ZrRuAs (P-62m): calculated and measured properties

Band gap
- calculated, r2SCAN: 0.00 eV
- calculated, PBEsol: 0.00 eV
- calculated, revPBE: 0.00 eV
- calculated, r2SCAN+rVV10: 0.00 eV
- calculated, PBE: 0.00 eV
- calculated, revTPSS: 0.00 eV
- calculated, rSCAN: 0.00 eV
- calculated, AM05: 0.00 eV
- experiment: 0 eV (a metal, no gap)